First-principles data

Compound  Space group  Functional  Volume [A^3/atom]  measured
Tl2CdGeTe4  #121  HSE06+D3  29.6  volume 31.08 Å³/atom (175 K, diffraction)
Mn6N  C2/m  DFT-r2SCAN  13.2  -
LaNiGa  Pnma  DFT-r2SCAN  19.6  LaNiGa (P21/c): volume 20.64 Å³/atom (diffraction)
Y6RhAg5  #65  DFT-r2SCAN  23.1  -